ScLaPt2Al2 (space group No. 164)
functional: MACE-MPA-0 (machine-learned potential)
volume: 20.6 Å³/atom

zinc blende InSb (space group No. 216), +2.4% uniaxial strain parallel to [001]
functional: WC
volume: 34.8 Å³/atom
experiment: unstrained InSb (F-43m): volume = 33.98 Å³/atom (diffraction)

BaSrTe2 (space group R-3m)
functional: r2SCAN meta-GGA
volume: 40.8 Å³/atom

MoNi4 (space group I4/m), -3% biaxial strain in the (001) plane
functional: SevenNet-0 (machine-learned potential)
volume: 11.5 Å³/atom
experiment: unstrained MoNi4 (I4/m): volume = 11.66 Å³/atom (diffraction)

ordered W0.5Mo0.5S1.5Se0.5 (space group No. 156), +2.4% uniaxial strain parallel to [0001]
functional: r2SCAN+D3(BJ)
volume: 18.9 Å³/atom

MgBeO2 (space group Cm)
functional: MS0
volume: 9.2 Å³/atom

Ti2Ag (space group I4/mmm)
functional: OFR2
volume: 16.8 Å³/atom

TaNbC (space group Cm)
functional: mBEEF
volume: 13.6 Å³/atom

ordered ZnSn0.5Si0.5As1.5P0.5 (space group No. 1)
functional: DFT-LDA
volume: 21.8 Å³/atom

Na4AuBr3 (space group No. 65)
functional: r2SCAN meta-GGA
volume: 26.2 Å³/atom

Ta2HfSi3C6 (space group P3m1)
functional: r2SCAN-L
volume: 12.6 Å³/atom

RbIF (space group I4/mmm)
functional: HSE06 hybrid DFT
volume: 31.3 Å³/atom

MgV2O6 (space group Amm2)
functional: MACE-MPA-0 (machine-learned potential)
volume: 15.8 Å³/atom
experiment: MgV2O6 (C2/m): volume = 11.28 Å³/atom (diffraction)

galena (PbS) (space group No. 225)
functional: optB88-vdW
volume: 28.1 Å³/atom
experiment: volume = 25.86 Å³/atom (120 K, diffraction)

Li2HgSnSeTe3 (space group No. 8), +0.8% uniaxial strain parallel to [010]
functional: HSE06 hybrid DFT
volume: 31.1 Å³/atom

ordered Mg0.5Cd0.5Se (space group No. 141)
functional: r2SCAN meta-GGA
volume: 21.9 Å³/atom

ordered Cd0.5Hg0.5SbAs (space group No. 6)
functional: r2SCAN meta-GGA
volume: 27.1 Å³/atom

Pb4CdTe5 (space group No. 87)
functional: BEEF-vdW
volume: 35.2 Å³/atom

MgNbVO2F8 (space group Cm)
functional: DFT-LDA
volume: 14.0 Å³/atom

Ba3Sc2ZrS7O2 (space group C2/m)
functional: r2SCAN meta-GGA
volume: 22.5 Å³/atom

Sr3SeTe2 (space group No. 12)
functional: MACE-MPA-0 (machine-learned potential)
volume: 35.6 Å³/atom

InAl4Sb5 (space group I-4m2)
functional: DFT-LDA
volume: 29.4 Å³/atom

SrMn2Sb2 (space group No. 164)
functional: HISS
remark: not the ground state; doubtful: it relaxed to a cell whose proportions differ from the given one's by over 8%
volume: 29.7 Å³/atom

BaLiBSe3 (space group No. 12), at 6 GPa
functional: HSE06 hybrid DFT
volume: 21.7 Å³/atom